Computed values

rSCAN run on orthorhombic ordered Si₀.₅Ge₀.₅ [Pmma, No. 51] (remark: without LO-TO splitting) finished: highest Γ-point phonon frequency = 487 cm⁻¹ [lab value: Si0.5Ge0.5 (diamond-type random alloy, Fd-3m): highest zone-centre phonon = 490 cm⁻¹ (film, 300 K, Raman scattering)]
PET-MAD-S 1.6+D3(BJ) (machine-learned potential) run on orthorhombic Cs₂Ba₂Cl₃Br₃ [Pmm2, No. 25] (remark: without LO-TO splitting) finished: highest Γ-point phonon frequency = 234 cm⁻¹
GGA-PBEsol run on trigonal NiIn₂ [P3̄m1, No. 164] (remark: without LO-TO splitting) finished: highest Γ-point phonon frequency = 211 cm⁻¹
AM05 run on cubic VCoSi [F4̄3m, No. 216], +3% uniaxial strain along [001] (remark: without LO-TO splitting) finished: highest Γ-point phonon frequency = 382 cm⁻¹
GGA-PBEsol run on Fe4N [Pm-3m] (remark: without LO-TO splitting) finished: highest Γ-point phonon frequency = 597 cm⁻¹
optB88-vdW run on 1T-TiSe₂, at 1.5 GPa (remark: without LO-TO splitting) finished: highest Γ-point phonon frequency = 289 cm⁻¹
PET-OMat-S+D3(BJ) (machine-learned potential) run on monoclinic W₂Mo₂S₇Se [Cm, No. 8] (remark: without LO-TO splitting) finished: highest Γ-point phonon frequency = 449 cm⁻¹
GGA-PBEsol run on Al2AsP [R3m], +0.5% biaxial strain in the (11-20) plane (remark: without LO-TO splitting) finished: highest Γ-point phonon frequency = 435 cm⁻¹